At the r2SCAN level, Hf$_4$BN$_3$ (No. 221) shows a magnetic moment of 0.00 μ_B/atom.

According to r²SCAN+rVV10, hexagonal Li3P (P63/mmc) has a K$_0$ of 42 GPa. As measured, it has a bulk modulus of 30 GPa (hexagonal Na3As-type, powder, 300 K, XRD pressure-volume data).

According to an optimally tuned hybrid (PBE-based, with a spin-orbit correction), YScO3 (P63cm) has a calculated difference between the minimum direct gap and the fundamental gap with the optimally tuned hybrid functional of 0.00 eV.

At the r2SCAN level, Ta$_9$Ru$_7$ (No. 221) shows a modulus of rigidity of 59 GPa and a Young's modulus of 164 GPa.

According to HSE06, Ba$_3$Ir$_2$O$_9$ (No. 160) has a strongest IR-active phonon frequency from the HSE06 hybrid functional of 689 cm-1, a maximum IR mode intensity calculated with HSE06 of 2423 km/mol per formula unit, a volume-normalized sum of all IR mode intensities calculated with HSE06 of 41.19 km/mol per Å³, a relative contribution of the most intense peak to the total infrared intensity at the HSE06 level of 28 % and an ω$_{max}$(Γ) in HSE06 without LO-TO splitting of 809 cm-1.

At the r2SCAN level, B$_{22}$P$_3$S$_4$ (No. 164) shows an average volume per atom of 10.5 Å3/atom.

According to a fit to the RPA's screening (on r²SCAN's bands), Al$_3$AsSe$_2$S (No. 8) has a screening wavenumber of 1.19 Å⁻¹.

According to HSE06, Ag$_2$AlBTe$_4$ (No. 82) has a calculated direct band gap of 2.04 eV.

According to HSE06, KBeAlAs2 (I-4m2) has a calculated direct band gap of 1.88 eV.

At the r²SCANh level, MgWMo2N6 (R3m) shows a calculated direct band gap of 1.99 eV, a volumetric mass density of 8.51 g cm⁻³ and a decomposition energy ΔE$_d$ (compound minus competing phases) of 31 meV/atom.

According to r²SCAN+rVV10, Bi$_2$Mo$_3$Te$_3$ (No. 11) has a formation energy per atom of -0.14 eV per atom.

According to r2SCAN, YbPdSn$_2$ (No. 63) has a magnetic moment of 0.00 μ_B/atom.